First-principles data

r²SCAN gives Ge₄Si₃Sn (space group P3m1) (pressure: 0.5 GPa) an a-axis length of 4.004 Å, a c-axis lattice parameter of 13.22 Å, a volumetric mass density of 4.465 g/cm3, a ⟨dNN⟩ of 2.435 Å, a smallest first-neighbour distance of silicon of 2.405 Å and a maximum first-shell Si–neighbour separation r_max of 2.598 Å.
r2SCAN+D3(BJ) predicts that beta-O₅V₂ (space group P2₁/m) (uniaxial [100] strain of +2.4%) has an a-axis length of 6.418 Å, a b-axis length of 3.518 Å, a c-axis lattice parameter of 7.059 Å, a volumetric mass density of 3.791 g/cm3, a ⟨dNN⟩ of 1.688 Å and a maximum first-shell O–neighbour separation r_max of 1.868 Å. Experimentally, O5V2 (P21/m) has a = 7.102, b = 3.567, c = 6.274 Å (powder X-ray diffraction, on the paper's own axes). Experimentally, unstrained O5V2 (shcherbinaite, Pmmn) has a density of 3.36 g/cm³ (synthetic).
r²SCAN predicts that PdPtB2 (space group I-4m2) (at 4.5 GPa) has an a-axis length of 3.798 Å, a c-axis lattice parameter of 7.319 Å, a volumetric mass density of 10.16 g/cm3, a ⟨dNN⟩ of 1.909 Å and an average distance from the Pd site to its 4 nearest neighbors of 2.143 Å.
HSE06 gives KMg₄Sb₃ (space group R3̄m) (+3% biaxial strain parallel to (0001)) an a-axis length of 4.869 Å, a c-axis lattice parameter of 37.27 Å, a volumetric mass density of 3.265 g/cm3, a ⟨dNN⟩ of 2.924 Å, a smallest first-neighbour distance of magnesium of 2.733 Å and a maximum first-shell Mg–neighbour separation r_max of 3.033 Å.
r²SCAN predicts that Be₃HgS₂Se₂ (space group Pmm2) (+1.6% biaxial strain parallel to (001)) has an a-axis length of 3.705 Å, a b-axis length of 3.739 Å, a c-axis lattice parameter of 10.75 Å, a volumetric mass density of 5.015 g/cm3, a ⟨dNN⟩ of 2.235 Å and a smallest first-neighbour distance of selenium of 2.237 Å.
r²SCAN gives CdMgSSe (space group R3m) (-1.5% biaxial strain parallel to (0001)) an a-axis length of 4.113 Å, a c-axis lattice parameter of 41.40 Å, a volumetric mass density of 4.070 g/cm3, a ⟨dNN⟩ of 2.509 Å, a smallest first-neighbour distance of cadmium of 2.538 Å and a maximum first-shell Cd–neighbour separation r_max of 2.639 Å.
r²SCAN predicts that S₈Ti₃Zr (space group R3̄m) (pressure: 3 GPa) has an a-axis length of 6.848 Å, a c-axis lattice parameter of 17.45 Å, a volumetric mass density of 3.454 g/cm3, a ⟨dNN⟩ of 2.427 Å, a smallest first-neighbour distance of zirconium of 2.528 Å and a maximum first-shell Zr–neighbour separation r_max of 2.528 Å.
r²SCAN predicts that Co₂GaSc₃ (space group P4/mmm) (uniaxial [001] strain of -1.2%) has an a-axis length of 3.208 Å, a c-axis lattice parameter of 9.711 Å, a volumetric mass density of 5.356 g/cm3, a ⟨dNN⟩ of 2.739 Å, a smallest first-neighbour distance of gallium of 2.892 Å and a maximum first-shell Ga–neighbour separation r_max of 3.235 Å.
r²SCAN predicts that CoGe₄Pd (space group R3̄m) (-2% biaxial strain parallel to (0001)) has an a-axis length of 3.960 Å, a c-axis lattice parameter of 21.55 Å, a volumetric mass density of 7.760 g/cm3, a ⟨dNN⟩ of 2.446 Å, a smallest first-neighbour distance of cobalt of 2.405 Å and a maximum first-shell Co–neighbour separation r_max of 2.443 Å.
r²SCAN gives NiTe₂ (space group Pnnm) an a-axis length of 5.358 Å, a b-axis length of 6.491 Å, a c-axis lattice parameter of 3.928 Å, a volumetric mass density of 7.632 g/cm3 and a ⟨dNN⟩ of 2.612 Å. As measured, NiTe2 (hexagonal, P-3m1) has a density of 7.575 g/cm³ (300 K).
r²SCAN predicts that In₂TaTi₃ (space group P4/mmm) has an a-axis length of 3.314 Å, a c-axis lattice parameter of 10.12 Å, a volumetric mass density of 8.280 g/cm3, a ⟨dNN⟩ of 2.861 Å, a smallest first-neighbour distance of tantalum of 2.783 Å and a maximum first-shell Ta–neighbour separation r_max of 2.783 Å.
r²SCAN gives Br₅Li₃Tl₂ (space group C2/m) (-0.5% biaxial strain parallel to (001)) an a-axis length of 14.55 Å, a b-axis length of 4.197 Å, a c-axis lattice parameter of 10.19 Å, a volumetric mass density of 4.976 g/cm3, a ⟨dNN⟩ of 2.703 Å and a smallest first-neighbour distance of bromine of 2.495 Å.
r2SCAN+D3(BJ) gives Hf2TiS2Se4 (space group C2/m) an a-axis length of 18.95 Å, a b-axis length of 3.648 Å, a c-axis lattice parameter of 6.050 Å, a volumetric mass density of 6.231 g/cm3, a ⟨dNN⟩ of 2.554 Å and a conventional-cell β of 90.15 degrees.
r2SCAN+rVV10 gives rhombohedral graphite (C) (space group R-3m) an a-axis length of 2.457 Å, a c-axis lattice parameter of 10.03 Å, a volumetric mass density of 2.282 g/cm3, a ⟨dNN⟩ of 1.419 Å, a smallest first-neighbour distance of carbon of 1.419 Å and a maximum first-shell C–neighbour separation r_max of 1.419 Å. In experiments on it, a = 2.456, c = 10.044 Å (β-graphite (rhombohedral, 3R)). In experiments on C (phase not stated), the density is 2250 kg/m³ (293 K, not diamond).
PBEsol predicts that Mg₂O₃Zn (space group I4/mmm) has an a-axis length of 2.996 Å, a c-axis lattice parameter of 12.68 Å, a volumetric mass density of 4.728 g/cm3 and a ⟨dNN⟩ of 2.105 Å.
HSE06 predicts that LiNaSe (space group F4̄3m) has an a-axis length of 6.448 Å, a volumetric mass density of 2.698 g/cm3 and a ⟨dNN⟩ of 2.792 Å.
r²SCAN gives TiRuCoGa (space group F-43m) an a-axis length of 5.921 Å, a volumetric mass density of 8.883 g/cm3, a ⟨dNN⟩ of 2.564 Å, a smallest first-neighbour distance of gallium of 2.564 Å and a maximum first-shell Ga–neighbour separation r_max of 2.564 Å.
r²SCAN predicts that Cr₂MoNb₂Ta (space group Cmmm) (+1.2% biaxial strain parallel to (010)) has an a-axis length of 3.208 Å, a b-axis length of 4.503 Å, a c-axis lattice parameter of 12.96 Å, a volumetric mass density of 10.06 g/cm3, a ⟨dNN⟩ of 2.649 Å and a smallest first-neighbour distance of tantalum of 2.626 Å.
r²SCAN gives CoMn₂Sn (space group F4̄3m) (-2% biaxial strain parallel to (111)) an a-axis length of 6.159 Å, a volumetric mass density of 8.182 g/cm3, a ⟨dNN⟩ of 2.634 Å, a smallest first-neighbour distance of tin of 2.651 Å, a maximum first-shell Sn–neighbour separation r_max of 2.715 Å and a relative change in the (111) interplanar spacing of 1.784 %. When unstrained CoMn2Sn (F-43m) is measured, a = 6.059 Å (polycrystal, powder XRD).
rVV10 predicts that Ni₅SbTe₂ (space group I4/mmm) has an a-axis length of 3.852 Å, a c-axis lattice parameter of 19.20 Å, a volumetric mass density of 7.817 g/cm3 and a ⟨dNN⟩ of 2.557 Å.
HSE06 predicts that chalcopyrite ZnSnN2 (space group I-42d) (-0.5% biaxial strain in the (001) plane) has an a-axis length of 4.725 Å, a c-axis lattice parameter of 9.613 Å, a volumetric mass density of 6.564 g/cm3, a ⟨dNN⟩ of 2.058 Å, a smallest first-neighbour distance of nitrogen of 2.058 Å and a maximum first-shell N–neighbour separation r_max of 2.058 Å.
r²SCAN gives Se₂Sn (space group I4̄2d) an a-axis length of 6.093 Å, a c-axis lattice parameter of 10.50 Å, a volumetric mass density of 4.713 g/cm3, a ⟨dNN⟩ of 2.548 Å and a mean Se–neighbor distance (2 nearest neighbors) of 2.548 Å. As measured, Se2Sn (trigonal, P-3m1) has a density of 6.01 g/cm³.
r²SCAN gives tetragonal Ge₃Ru₂ (+1.5% biaxial strain parallel to (001)) an a-axis length of 5.823 Å, a c-axis lattice parameter of 9.157 Å, a volumetric mass density of 8.986 g/cm3, a ⟨dNN⟩ of 2.426 Å, a smallest first-neighbour distance of ruthenium of 2.401 Å and a maximum first-shell Ru–neighbour separation r_max of 2.701 Å. As measured, unstrained Ge3Ru2 (P-4c2) has a = 5.67, c = 9.184 Å (diffraction). As measured, unstrained Ge3Ru2 (orthorhombic Ge3Ru2 type, Pbcn) has a density of 9.23 g/cm³ (X-ray density).
r²SCAN predicts that Ge₃RhSr (space group I4mm) has an a-axis length of 4.459 Å, a c-axis lattice parameter of 10.12 Å, a volumetric mass density of 6.737 g/cm3, a ⟨dNN⟩ of 2.613 Å, a smallest first-neighbour distance of germanium of 2.425 Å and a maximum first-shell Ge–neighbour separation r_max of 2.736 Å.
PBEsol predicts that GdVO4 (space group P4/nbm) (-1% uniaxial strain along [110]) has an a-axis length of 5.461 Å, a c-axis lattice parameter of 4.750 Å, a volumetric mass density of 6.382 g/cm3, a ⟨dNN⟩ of 1.837 Å, a smallest first-neighbour distance of gadolinium of 2.374 Å and a maximum first-shell Gd–neighbour separation r_max of 2.389 Å. Measurements on unstrained GdVO4 (zircon, I41/amd) find a density of 5.48 g/cm³ (single crystal).
r²SCAN predicts that AlBP₂ (space group P3m1) has an a-axis length of 3.508 Å, a c-axis lattice parameter of 5.988 Å, a volumetric mass density of 2.595 g/cm3, a ⟨dNN⟩ of 2.088 Å, a smallest first-neighbour distance of aluminum of 2.260 Å and a maximum first-shell Al–neighbour separation r_max of 2.373 Å.
r²SCAN predicts that Sr2AsI (space group R-3m) has an a-axis length of 4.614 Å, a c-axis lattice parameter of 23.54 Å, a volumetric mass density of 4.327 g/cm3, a ⟨dNN⟩ of 3.205 Å and a mean I–neighbor distance (6 nearest neighbors) of 3.565 Å.
r2SCAN+D3(BJ) gives SiTe₂ (space group P2₁/c) an a-axis length of 6.749 Å, a b-axis length of 9.149 Å, a c-axis lattice parameter of 6.635 Å, a volumetric mass density of 4.655 g/cm3, a ⟨dNN⟩ of 2.514 Å and a conventional-cell β of 99.40 degrees. In the lab, SiTe2 (phase not stated) shows a density of 4.39 g/cm³.
r²SCAN gives GaTa (space group P2₁/m) an a-axis length of 3.502 Å, a b-axis length of 3.733 Å, a volumetric mass density of 12.87 g/cm3, a ⟨dNN⟩ of 2.517 Å and a mean Ta–neighbor distance (11 nearest neighbors) of 2.885 Å.
r²SCAN predicts that BaCF (space group C2/m) has an a-axis length of 7.714 Å, a b-axis length of 4.382 Å, a c-axis lattice parameter of 7.659 Å, a volumetric mass density of 4.333 g/cm3, a ⟨dNN⟩ of 2.186 Å and a conventional-cell β of 94.77 degrees.
r²SCAN predicts that Bi₂S₂Se (space group Immm) has an a-axis length of 4.106 Å, a b-axis length of 5.561 Å, a c-axis lattice parameter of 13.21 Å, a volumetric mass density of 6.179 g/cm3 and a ⟨dNN⟩ of 2.828 Å.
r2SCAN+rVV10 gives F₆In₂Ti (space group C2/m) an a-axis length of 6.447 Å, a b-axis length of 7.339 Å, a volumetric mass density of 4.285 g/cm3, a ⟨dNN⟩ of 2.008 Å and a conventional-cell β of 110.8 degrees.